First-principles data

Task: estimate the r²SCAN result for Sc2AsTe (P6_3/mmc, #194).
Answer: ΔEf -1.6 eV/atom

Q: What does WC give for K4H3F (I4/mmm, #139)?
A: The ΔEf is -0.8 eV/atom.

Task: estimate the PET-OMat-S (machine-learned potential) result for In3Ag4Sn (P-6m2, #187).
Answer: ΔEf 0.0 eV/atom

Q: What does r²SCAN give for In2GeS (I-42d, #122)?
A: The ΔEf is -0.4 eV/atom.

Task: estimate the GGA-PBEsol result for Ag3Mo (Pmmm, #47).
Answer: ΔEf 0.4 eV/atom

Task: estimate the vdW-DF-cx result for Ti3AuRh2 (P4/mmm) (remark: doubtful: it includes the strain energy of another functional's geometry).
Answer: ΔEf -0.6 eV/atom

Task: estimate the LAK result for Zr2CN (R-3m, #166) (remark: doubtful: it includes the strain energy of another functional's geometry).
Answer: ΔEf -1.4 eV/atom

Q: What does DFT-LDA give for P2Se3 (P-3m1)?
A: The ΔEf is 0.0 eV/atom.

Q: What does MACE-MPA-0 (machine-learned potential) give for BaZrO3 (R-3)?
A: The ΔEf is -3.3 eV/atom.
Measurements on BaZrO3 (Pm-3m) find a formation enthalpy of -1780 kJ/mol (298 K, Barin's thermochemical tables).

Task: estimate the GGA-PBEsol result for SnSi6C (Cm).
Answer: ΔEf 0.2 eV/atom

Q: What does GGA-PBEsol give for Zn4BeSeTe4 (Imm2, #44)?
A: The ΔEf is -0.4 eV/atom.

Q: What does HSE give for Na2HgTe2 (P21/m)?
A: The ΔEf is -0.5 eV/atom.

Q: What does SOGGA give for Cu2BeGeSeS3 (Cm, #8)?
A: The ΔEf is -0.5 eV/atom.

Q: What does SevenNet-0 (machine-learned potential) give for TiLi2K2S4 (C222, #21)?
A: The ΔEf is -1.4 eV/atom.

Q: What does r²SCAN give for InSbO2 (R-3m, #166)?
A: The ΔEf is -1.3 eV/atom.

Q: What does SCAN give for Cu2GaBTeSe3 (P1) (remark: doubtful: it includes the strain energy of another functional's geometry)?
A: The ΔEf is -0.3 eV/atom.

Task: estimate the PET-OMat-S (machine-learned potential) result for AgCu2Ir3Sc6 (Immm, #71).
Answer: ΔEf -0.7 eV/atom

Task: estimate the GGA-PBEsol result for Ag5Pt (P4/mmm, #123).
Answer: ΔEf 0.0 eV/atom

Task: estimate the HSE result for magnesium selenate (I-4, #82).
Answer: ΔEf -1.5 eV/atom
In the lab, MgSeO4 (phase not stated) shows a formation enthalpy of -968.51 kJ/mol (298 K).

Task: estimate the HSE result for CuPd2Cd (Fm-3m, #225).
Answer: ΔEf -0.4 eV/atom

Task: estimate the HSE result for ScCuSi2O6 (R32, #155).
Answer: ΔEf -2.4 eV/atom

Task: estimate the GGA-PBEsol result for TiSi2Se6 (P-31m).
Answer: ΔEf -0.5 eV/atom

Task: estimate the HSE result for ScRh2CuB (P4/mmm).
Answer: ΔEf -0.7 eV/atom

Task: estimate the r²SCAN+rVV10 result for NbWSSe3 (P3m1) (remark: doubtful: it includes the strain energy of another functional's geometry).
Answer: ΔEf -0.9 eV/atom